DFT results

Calculations on ordered Si₀.₅Ge₀.₅O₂ (#65) with r²SCAN+D3(BJ) yield a mean atomic volume of 8.5 Å³/atom.
With DFT-LDA, we obtain for PbAl₂ZrO₆ (#123) a mean atomic volume of 9.9 Å³/atom.
As measured, La2O3 (Ia-3) has a volume of 18.62 Å³/atom (diffraction). With DFT (PBEsol), we obtain for La₂O₃ (#191) (P6̄2m starting geometry) a mean atomic volume of 22.4 Å³/atom.
With optB88-vdW, we obtain for InB₃N₄ (#44) a mean atomic volume of 11.7 Å³/atom.
With MACE-MPA-0 (machine-learned potential), we obtain for SrCaPI (#25) (under 3 GPa) a mean atomic volume of 39.0 Å³/atom.
In experiments on unstrained LiHg (Pm-3m), the volume is 17.76 Å³/atom (diffraction). Calculations on CsCl-type LiHg (Pm-3m) (-0.75% uniaxial strain along [110]) with PET-OMat-S (machine-learned potential) yield a mean atomic volume of 18.4 Å³/atom.
With PBE+D3(BJ), we obtain for ordered W₀.₅Mo₀.₅S₁.₅Se₀.₅ (#6) a mean atomic volume of 18.0 Å³/atom.
Experimentally, unstrained PAsO4 (Pnma) has a volume of 12.71 Å³/atom (diffraction). Calculations on PAsO4 (Pnma) (-3% biaxial strain in the (100) plane) with DFT-LDA yield a mean atomic volume of 11.3 Å³/atom.
With PET-OMat-S (machine-learned potential), we obtain for SnSi7 (Pm) (+0.75% biaxial strain in the (100) plane) a mean atomic volume of 22.3 Å³/atom.
With PBE+D3(BJ), we obtain for TaSnSe₄ (#10) (+4.5% uniaxial strain parallel to [001]) a mean atomic volume of 24.6 Å³/atom.
With CHGNet 0.3.0 (machine-learned potential), we obtain for Hf₃Al₃C₅ (#194) ((0001) plane strained biaxially by +1%) a mean atomic volume of 12.2 Å³/atom.
Experimentally, unstrained Sm3InN (Pm-3m) has a volume of 23.64 Å³/atom (diffraction). Calculations on Sm3InN (Pm-3m) (+1.5% uniaxial strain along [001]) with DFT (PBE) yield a mean atomic volume of 25.3 Å³/atom.
Calculations on Pt₄Ni₂Ge₂Si (#38) ((001) plane strained biaxially by -2%) with DFT (PBEsol) yield a mean atomic volume of 13.7 Å³/atom.
With GFN1-xTB (tight binding), we obtain for ordered AlP₀.₇₅As₀.₂₅ (#160) (-3% uniaxial strain parallel to [11̄00]) a mean atomic volume of 21.2 Å³/atom.
Calculations on ordered HgSe₀.₅S₀.₅ (#115) with Stillinger-Weber (force field) yield a mean atomic volume of 26.6 Å³/atom.
With DFT (PBEsol), we obtain for Ni₂AuPb (#225) a mean atomic volume of 15.0 Å³/atom.